Calculated properties

CsPbBiCl₆ (cesium lead bismuth chloride) (P312, No. 149), neutral interstitial Cs, 27-atom supercell | MN15 | calculated widest band gap in the vicinity of the Fermi level: 4.235 eV | total spin magnetic moment of the cell: 1 Bohr magnetons | largest local spin magnetic moment μ_spin: 0.124 Bohr magnetons
SnSiO₄ (Cmmm, No. 65), neutral interstitial H atom, 24-atom supercell | hybrid DFT (HSE06) | calculated widest band gap in the vicinity of the Fermi level: 3.773 eV | calculated energy gap between occupied and unoccupied states: 0.000 eV
ZrSSe (Pm), Ta substituting for Zr (next to 4 S and 2 Se), 1 in 8 | RS-DDH | calculated widest band gap in the vicinity of the Fermi level: 0.333 eV | calculated energy gap between occupied and unoccupied states: 0.000 eV [measured: undoped ZrSSe (alloy, P-3m1): band gap = 1.32 eV (optical absorption)]
molybdenum ditelluride (P6̄m2, No. 187), substitutional As impurity at the Te site (site 2 of 3), 4.17% As doping | hybrid DFT (HSE06) (remark: doubtful) | calculated widest band gap in the vicinity of the Fermi level: 0.853 eV | total spin magnetic moment of the cell: 0.500 Bohr magnetons | largest local spin magnetic moment μ_spin: 0.132 Bohr magnetons [measured: undoped MoTe2 (2H, P63/mmc): band gap = 0.88 eV (300 K, infrared measurement at ambient conditions)]
Zn₂SeTe (R3m, No. 160), neutral vacancy on the Te sublattice (site 1 of 4), 48-atom supercell | hybrid DFT (HSE06) | calculated widest band gap in the vicinity of the Fermi level: 1.451 eV | calculated energy gap between occupied and unoccupied states: 1.451 eV [measured: undoped ZnSe0.5Te0.5 (alloy, F-43m): band gap = 2.3 eV]
InGaS₃ (indium gallium sulfide) (P6₁, No. 169), neutral vacancy on the S sublattice (site 2 of 3), 30-atom supercell | hybrid DFT (HSE06) | calculated widest band gap in the vicinity of the Fermi level: 2.681 eV | calculated energy gap between occupied and unoccupied states: 2.681 eV [measured: undoped InGaS3 (P61): band gap = 2.73 eV (imaging spectroscopic ellipsometry)]
β-MgMoO4 (C2/m), Au substituting for Mo (site 1 of 2), 1 in 4 | hybrid DFT (HSE06) | calculated widest band gap in the vicinity of the Fermi level: 1.832 eV | calculated energy gap between occupied and unoccupied states: 1.832 eV | total spin magnetic moment of the cell: 3 Bohr magnetons | largest local spin magnetic moment μ_spin: 0.796 Bohr magnetons [measured: MgMoO4 (C2/m): optical gap = 4.97 eV (the energy at which the edge's Urbach tails converge, from 100 to 500 K, by optical absorption, on a single crystal)]
cadmium diarsenide (I4₁22, No. 98), substitutional Au impurity at the As site, sublattice concentration 1/16 | hybrid DFT (HSE06) | calculated widest band gap in the vicinity of the Fermi level: 0.843 eV | calculated energy gap between occupied and unoccupied states: 0.843 eV [measured: undoped CdAs2 (I4122): band gap = 1.0 eV (298 K)]
TaTe4 (C2/c), Ag substituting for Ta, 1 in 6 | hybrid DFT (HSE06) | calculated widest band gap in the vicinity of the Fermi level: 0.322 eV | calculated energy gap between occupied and unoccupied states: 0.322 eV [measured: undoped TaTe4 (phase not stated): band gap = 0 eV (metallic, no gap)]
K₂HgTe₂ (potassium mercury telluride) (Ibam, No. 72), substitutional Sb impurity at the Te site, sublattice concentration 1/12 | hybrid DFT (HSE06) | calculated widest band gap in the vicinity of the Fermi level: 0.901 eV | calculated energy gap between occupied and unoccupied states: 0.901 eV | total spin magnetic moment of the cell: 1 Bohr magnetons | largest local spin magnetic moment μ_spin: 0.414 Bohr magnetons
InGa₃PAs₃ (R3m, No. 160), neutral vacancy on the Ga sublattice (site 2 of 3), 32-atom supercell | hybrid DFT (HSE06) | calculated widest band gap in the vicinity of the Fermi level: 0.930 eV | calculated energy gap between occupied and unoccupied states: 0.000 eV
H₄MnPO₅F (P1̄, No. 2), neutral vacancy on the H sublattice (site 2 of 4), 24-atom supercell | HLE17 | calculated widest band gap in the vicinity of the Fermi level: 1.933 eV | calculated energy gap between occupied and unoccupied states: 1.005 eV